DFT results

crystal; symmetry; theory; remark; result; expt.
CrFe2O4; #74; r2SCAN+U; -; "highest magnetic moment on any atom 3.99 μB; net magnetization 0.15 T; E(lowest non-FM order) − E(FM) -78 meV per magnetic atom"; CrFe2O4 (spinel, Fd-3m): saturation moment per atom = 0.292 μB (10 K)
Fe4CaB4; #86; GGA-PBE; -; "highest magnetic moment on any atom 0.95 μB; net magnetization 0.00 T; absolute value of the spin polarization at E_F 0.0 %; E(lowest non-FM order) − E(FM) -8 meV per magnetic atom"; -
AlNi9Fe3Li2P6; #174; r²SCAN; -; "highest magnetic moment on any atom 2.42 μB; net magnetization 0.32 T; absolute value of the spin polarization at E_F 21 %; E(lowest non-FM order) − E(FM) 7 meV per magnetic atom"; -
MnSbS; #14; GGA-PBE; -; "highest magnetic moment on any atom 1.13 μB; net magnetization 0.00 T; absolute value of the spin polarization at E_F 0.0 %; E(lowest non-FM order) − E(FM) -3 meV per magnetic atom"; -
Ni4RbO6; #166; r2SCAN+rVV10; -; "highest magnetic moment on any atom 0.34 μB; net magnetization 0.08 T; absolute value of the spin polarization at E_F 100 %; E(lowest non-FM order) − E(FM) 0.0 meV per magnetic atom"; -
NbCoBa4O8; #65; r2SCAN+U; -; "highest magnetic moment on any atom 2.96 μB; net magnetization 0.00 T; E(lowest non-FM order) − E(FM) -16 meV per magnetic atom"; -
perovskite MnEuO3; -; GGA-PBE; -; "highest magnetic moment on any atom 6.26 μB; net magnetization 0.62 T; absolute value of the spin polarization at E_F 75 %; E(lowest non-FM order) − E(FM) -23 meV per magnetic atom"; -
Ba2NbMoO6; P42/mmc; r2SCAN+U; -; "highest magnetic moment on any atom 1.52 μB; net magnetization 0.00 T; E(lowest non-FM order) − E(FM) -208 meV per magnetic atom"; -
Sc5OsSn3; P63/mcm; r²SCAN; -; "highest magnetic moment on any atom 0.21 μB; net magnetization 0.00 T; absolute value of the spin polarization at E_F 0.0 %; E(lowest non-FM order) − E(FM) -3 meV per magnetic atom"; -
Pd3Co; #62; r²SCAN; -; "highest magnetic moment on any atom 2.34 μB; net magnetization 0.62 T; absolute value of the spin polarization at E_F 55 %; E(lowest non-FM order) − E(FM) 54 meV per magnetic atom"; "Pd3Co (alloy, Fm-3m): saturation moment per atom = 0.85 μB (magnetic induction); Pd3Co (phase not stated): ordered moment = 2 μB (for Co, neutron diffraction)"
NiNaF3; #146; r²SCAN; -; "highest magnetic moment on any atom 1.69 μB; net magnetization 0.00 T; E(lowest non-FM order) − E(FM) -75 meV per magnetic atom"; "NiNaF3 (perovskite, Pnma): ordered moment = 2.2 μB (for Ni, neutron diffraction); NiNaF3 (phase not stated): saturation moment per atom = 0.0118 μB (in a saturating field, 77 K, weak ferromagnetic moment of canted antiferromagnet)"
CuAu-I-type PdMn; -; GGA-PBE; -; "highest magnetic moment on any atom 3.78 μB; net magnetization 0.00 T; absolute value of the spin polarization at E_F 0.0 %; E(lowest non-FM order) − E(FM) -267 meV per magnetic atom"; PdMn (CuAuI type, P4/mmm): ordered moment = 4.4 μB (for Mn, 298 K, neutron diffraction)
FeF3; #204; r²SCAN; -; "highest magnetic moment on any atom 3.98 μB; net magnetization 0.00 T; E(lowest non-FM order) − E(FM) -202 meV per magnetic atom"; "FeF3 (Fd-3m): ordered moment = 3.32 μB (for Fe, by neutron scattering); FeF3 (R-3c): saturation magnetisation = 0.004 T (300 K, weak net moment of antiferromagnet)"
MnBO3; #148; GGA-PBE; -; "highest magnetic moment on any atom 3.99 μB; net magnetization 0.26 T; E(lowest non-FM order) − E(FM) -36 meV per magnetic atom"; -
Co2KF6; #216; HSE; -; "highest magnetic moment on any atom 3.18 μB; net magnetization 0.00 T"; -
Cs4NiO2Br3; P21/m; r2SCAN+U; the magnetic order is undecided; "highest magnetic moment on any atom 0.82 μB; net magnetization 0.03 T; E(lowest non-FM order) − E(FM) 0.0 meV per magnetic atom"; -